First-principles data

At the r²SCAN level, cotunnite hafnium(IV) oxide shows a thermal expansion at 300 K (a) of 10.7 ppm/K, a thermal expansion at 300 K (b) of 13.2 ppm/K and a thermal expansion at 300 K (c) of 1.2 ppm/K. Experiment gives HfO2 (monoclinic, P21/c) a linear thermal expansion coefficient of 6.1 10⁻⁶/K and a linear thermal expansion coefficient of 5.8 10⁻⁶/K (ceramic, mean up to the stated temperature).
At the r²SCAN level, Cu2HgO4 [I41/a] shows a thermal expansion at 300 K (a) of 12.7 ppm/K, a thermal expansion at 300 K (b) of 12.7 ppm/K and a thermal expansion at 300 K (c) of 2.4 ppm/K.
At the r²SCAN level, Sc6MoO12 [R-3] shows a thermal expansion at 300 K (a) of 7.3 ppm/K, a thermal expansion at 300 K (b) of 7.3 ppm/K and a thermal expansion at 300 K (c) of 8.7 ppm/K.
At the r²SCAN level, Ca4Bi2O9 [P-3c1, No. 165] shows a thermal expansion at 300 K (a) of 7.3 ppm/K, a thermal expansion at 300 K (b) of 7.3 ppm/K and a thermal expansion at 300 K (c) of 10.6 ppm/K.
According to r²SCAN, hexagonal Mn3Sn [P63/mmc, No. 194] has a thermal expansion at 300 K (a) of 17.6 ppm/K, a thermal expansion at 300 K (b) of 17.6 ppm/K and a thermal expansion at 300 K (c) of 14.2 ppm/K.
At the r²SCAN level, gamma-Y2Si2O7 [P21/c] shows a thermal expansion at 300 K (a) of -1.2 ppm/K, a thermal expansion at 300 K (b) of 3.6 ppm/K and a thermal expansion at 300 K (c) of 2.5 ppm/K. In experiments on Y2Si2O7 (P21/c), the linear thermal expansion coefficient is 4 10⁻⁶/K (γ, approximate) and the linear thermal expansion coefficient is 3.9 10⁻⁶/K (γ, ceramic, 300 to 1527 K).
At the r²SCAN level, Ir2Si [Pnma, No. 62] shows a thermal expansion at 300 K (a) of 10.4 ppm/K, a thermal expansion at 300 K (b) of 5.5 ppm/K and a thermal expansion at 300 K (c) of 5.1 ppm/K. As measured, it has a linear thermal expansion coefficient of 9.37 10⁻⁶/K (powder, 298 to 1373 K, high-temperature X-ray diffraction).
According to r²SCAN, BaCr2As2 [I4/mmm] has a thermal expansion at 300 K (a) of 16.5 ppm/K, a thermal expansion at 300 K (b) of 16.5 ppm/K and a thermal expansion at 300 K (c) of 14.2 ppm/K.
At the r²SCAN level, GeSiO4 [P3121, No. 152] shows a thermal expansion at 300 K (a) of 10.4 ppm/K, a thermal expansion at 300 K (b) of 10.4 ppm/K and a thermal expansion at 300 K (c) of 2.7 ppm/K.
According to r²SCAN, calcium pernitride (CaN2) [I4/mmm, No. 139] has a thermal expansion at 300 K (a) of 24.0 ppm/K, a thermal expansion at 300 K (b) of 24.0 ppm/K and a thermal expansion at 300 K (c) of 10.9 ppm/K.
According to r²SCAN, lithium niobite (LiNbO2) [P63/mmc, No. 194] has a thermal expansion at 300 K (a) of 8.1 ppm/K, a thermal expansion at 300 K (b) of 8.1 ppm/K and a thermal expansion at 300 K (c) of 18.4 ppm/K.
According to r²SCAN, Ti2Bi [I4/mmm, No. 139] has a thermal expansion at 300 K (a) of 1.9 ppm/K, a thermal expansion at 300 K (b) of 1.9 ppm/K and a thermal expansion at 300 K (c) of 19.3 ppm/K.